Simulation summary

PBE0@PBE predicts that InP3O9 (Cc) has a calculated lowest direct bandgap of 7.066 eV. DFT-PBEsol predicts that Mg₄SnGeSi₂N₈ (No. 1) (under uniaxial strain of +0.75% in the [100] direction) has a calculated lowest direct bandgap of 2.801 eV. PBE0@PBE predicts that ordered Sn₀.₂₅Ge₀.₇₅O₂ (No. 65) has a calculated lowest direct bandgap of 3.310 eV. Experiment gives unstrained InF3 (R-3c) a band gap of 8.2 eV. GW (G0W0 from PBE) gives indium trifluoride (No. 221) (biaxially strained by -3.6% in the (001) plane, cell otherwise fixed) a calculated lowest direct bandgap of 8.787 eV. r²SCAN0 gives Tl2SnCl6 (Fm-3m) a calculated lowest direct bandgap of 4.744 eV. DFT (LDA) predicts that GeSi₂ (No. 8) (under uniaxial strain of +0.75% in the [001] direction) has a calculated lowest direct bandgap of 0.439 eV. GLLB-SC gives zinc aluminum sulfide (No. 227) (under uniaxial strain of +1.6% in the [110] direction) a calculated lowest direct bandgap of 3.821 eV. hybrid DFT (HSE06) gives SnGeTiSiO₈ (No. 44) a calculated lowest direct bandgap of 3.780 eV. HSE06@PBE predicts that ordered Sn₀.₂Si₀.₈C (No. 44) ((001) in-plane biaxial strain of -0.5%) has a calculated lowest direct bandgap of 1.854 eV. DFT-PBEsol gives ordered Sn₀.₅₆₂₅Si₀.₄₃₇₅ (No. 35) ((001) in-plane biaxial strain of -0.8%) (remark: doubtful: the gap is so narrow that the bands may be crossed or inverted) a calculated lowest direct bandgap of 0.166 eV. As measured, CdIn2Se4 (I-4) has a smallest direct gap of 1.49 eV (β, absorption edge). PBE0 predicts that defect chalcopyrite cadmium indium selenide has a calculated lowest direct bandgap of 2.304 eV. DFT-PBEsol gives BaSrHf₂O₆ (No. 225) (biaxially strained by +1.6% in the (110) plane, cell otherwise fixed) a calculated lowest direct bandgap of 3.444 eV. HSE06@PBE gives magnesium monosulfide (No. 186) ((0001) in-plane biaxial strain of -1.2%) a calculated lowest direct bandgap of 4.718 eV. optB86b-vdW gives ordered Sc₀.₅Al₀.₅N (No. 12) (under uniaxial strain of -2% in the [001] direction) a calculated lowest direct bandgap of 1.613 eV. vdW-DF-C09 predicts that caesium lead bromide (No. 221) (at the lattice parameters of CsPbI₃) has a calculated lowest direct bandgap of 2.041 eV. PBE0@PBE predicts that RbLaF₄ (No. 166) ((0001) in-plane biaxial strain of +1.6%) (remark: doubtful: the result may have an error that comes from the set-up or the analysis) has a calculated lowest direct bandgap of 11.66 eV. hybrid DFT (HSE06) predicts that GaHfN₂F (No. 187) has a calculated lowest direct bandgap of 2.851 eV. Experiment gives unstrained Rb2PdC2 (P-3m1) a smallest direct gap of 2.77 eV (powder, diffuse reflectance). DFT (r2SCAN) gives Rb₂PdC₂ (No. 164) ((0001) in-plane biaxial strain of -1.5%) a calculated lowest direct bandgap of 1.737 eV. TPSS predicts that TlAlPAs (No. 31) (remark: doubtful: the gap is so narrow that the bands may be crossed or inverted) has a calculated lowest direct bandgap of 0.081 eV. GLLB-SC predicts that MgSnPbBr₆ (No. 149) (at 8 GPa) has a calculated lowest direct bandgap of 2.761 eV. HSE06@PBE gives Ga₅AlPAs₅ (No. 156) (under uniaxial strain of +1.5% in the [11̄00] direction) a calculated lowest direct bandgap of 1.081 eV. PBE0@PBE predicts that ordered CdS₀.₇₅Te₀.₂₅ (No. 38) has a calculated lowest direct bandgap of 1.709 eV. As measured, ZnS (sphalerite, F-43m) has a band gap of 3.6 eV. revTPSS predicts that zinc monosulfide (No. 194) has a calculated lowest direct bandgap of 1.707 eV. DFT (r2SCAN) gives ScSnSe2I (I-4m2) (+2% uniaxial strain along [001]) a calculated lowest direct bandgap of 0.895 eV.